wolframite-type ferric niobate, -1% biaxial strain in the (001) plane / mBJ / maximum local spin moment: 4.159 μB
HoNaS₂ [R3̄m, No. 166] / DFT (PBEsol) (remark: not the ground state) / maximum local spin moment: 3.820 μB
CrRb₃Te₄ [I4̄3m, No. 217], -1.5% biaxial strain in the (001) plane, other dimensions held / HSE12s / maximum local spin moment: 3.265 μB
Fe₇LaO₁₂ [Im3̄, No. 204] / HSE06 hybrid DFT / maximum local spin moment: 2.893 μB
elemental iron (Fe) [Fm3̄m, No. 225], +0.5% uniaxial strain along [111] / DFT-LDA (remark: doubtful) / maximum local spin moment: 0.272 μB; vs experiment: unstrained Fe (γ (fcc)): ordered moment 0.7 μB (for Fe, precipitates in fcc copper, 1.5-4.6 K, neutron diffraction)
MnSbS₂Br [C2/m, No. 12], -2% biaxial strain in the (001) plane / DFT-LDA / maximum local spin moment: 4.637 μB / strain energy per atom: 5.977 meV atom⁻¹ / avg. in-plane stress (+ = tension): -2.294 GPa
T-phase bismuth iron oxide, +1.2% uniaxial strain along [110] / B3PW91 / maximum local spin moment: 4.028 μB; vs experiment: unstrained BiFeO3 (R3c): ordered moment 3.75 μB (for Fe)
strontium iron niobate (Sr₂FeNbO₆) [C2/m, No. 12], +1.2% uniaxial strain along [010] / r2SCAN+rVV10 (remark: not the ground state) / maximum local spin moment: 4.058 μB / strain energy per atom: 1.354 meV atom⁻¹ / σ (uniaxial, tension positive): 2.886 GPa
MnMoAs2 [Pmn21], spins parallel / HSE06 hybrid DFT / maximum local spin moment: 3.592 μB
cubic potassium manganese trichloride, -1% biaxial strain in the (111) plane / SCAN+rVV10 / maximum local spin moment: 4.463 μB; vs experiment: unstrained KMnCl3 (orthorhombic, Pnma): ordered moment 3.78 μB (for Mn, 1.4 K)
RuTiSrBaO₆ [F4̄3m, No. 216], +1.5% uniaxial strain along [111] / HSE06 hybrid DFT / maximum local spin moment: 1.485 μB
Cu₅V₄O₁₂ [C2/c, No. 15] / HSE06 hybrid DFT (remark: doubtful) / maximum local spin moment: 1.110 μB
MnSe [P63/mmc], spins up-down-up-down / HSE06 hybrid DFT / maximum local spin moment: 4.269 μB
MnMgSe₂ [P4̄m2, No. 115], +2% biaxial strain in the (001) plane / LDA (VWN) / maximum local spin moment: 4.201 μB
ErLa2O4Cl [P4/mmm] / SOGGA (remark: not the ground state) / maximum local spin moment: 2.837 μB
C10H24Cu2N4O8 [P-1] / r2SCAN+D3(BJ) (remark: not the ground state) / maximum local spin moment: 0.639 μB
VMgI₄ [C2/m, No. 12], spins up-up-down / PBEsol+SOC / maximum local spin moment: 2.577 μB / maximum absolute site-resolved orbital moment m_orb: 0.038 μB / E − E(FM start): 3.761 meV per V atom
BiMn₂Na₃O₆ [C2/m, No. 12], at 5 GPa / r2SCAN-L / maximum local spin moment: 3.529 μB
NiLi₃O₂ [P4₂/mnm, No. 136] / r2SCAN meta-GGA / maximum local spin moment: 0.870 μB
Ba2MnMoO6 [Fm-3m] / AK13 (remark: doubtful: the result may owe much to the strain of another method's geometry) / maximum local spin moment: 4.265 μB; vs experiment: ordered moment 3.87 μB (for Mn, 1.5 K, neutron powder diffraction)
Cs2PuO2Cl4 [C2/m] / DFT (PBEsol) / maximum local spin moment: 2.282 μB
beta-copper diarsenate / HSEsol / maximum local spin moment: 0.771 μB
Rh₂CrSe₄ [C2/m, No. 12], spins parallel / r2SCAN meta-GGA / maximum local spin moment: 2.997 μB
SrMnSn [P4/nmm], at 1 GPa / HSE06 hybrid DFT / maximum local spin moment: 4.314 μB
C14H24N2NiO15P4 [C2/c], +2% biaxial strain in the (001) plane, other dimensions held / r2SCAN+rVV10 / maximum local spin moment: 1.687 μB
GdKTe₂ [R3̄m, No. 166] / CAM-B3LYP / maximum local spin moment: 6.884 μB
TaNbVO₆ [P4₂nm, No. 102] / SCAN+rVV10 (remark: not the ground state) / maximum local spin moment: 2.353 μB
uranium(V,VI) oxide (U₃O₈) [Cmmm, No. 65], +2.25% biaxial strain in the (010) plane / HISS / maximum local spin moment: 0.858 μB
cerium oxytelluride (Ce₂O₂Te) [I4/mmm, No. 139] / DFT (PBEsol) (remark: doubtful) / maximum local spin moment: 0.821 μB
ordered MnS₀.₅Te₀.₅ [Pmc2₁, No. 26], on the lattice of Mg2STe / r2SCAN meta-GGA / maximum local spin moment: 4.500 μB
VBO3 [R-3] / TPSS (remark: not the ground state) / maximum local spin moment: 1.762 μB
RhNiAgCl₆ [P3̄1m, No. 162], on the lattice of KNiRhCl6 / HSE06 hybrid DFT / maximum local spin moment: 1.641 μB